DFT results

Q: What does DFT-LDA give for titanium platinum silicide (TiPtSi) (space group P-62m, hexagonal)?
A: The mean atomic volume is 14.3 Å^3/atom.

Task: estimate the SevenNet-0 (machine-learned potential) result for open-framework silicon (Si24) (-1% equibiaxial strain in (010)).
Answer: mean atomic volume 21.8 Å^3/atom
When unstrained Si (Fd-3m) is measured, the volume is 20.02 Å³/atom (298 K, diffraction).

Q: What does PET-OMat-S (machine-learned potential) give for rubidium copper sulfide (RbCu₄S₃) (space group P4/mmm, tetragonal)?
A: The mean atomic volume is 18.3 Å^3/atom.

Task: estimate the MS2 result for intermetallic RhSn₂ (space group Fm-3m, cubic).
Answer: mean atomic volume 20.9 Å^3/atom
In the lab, RhSn2 (I4/mcm) shows a volume of 19.25 Å³/atom (diffraction).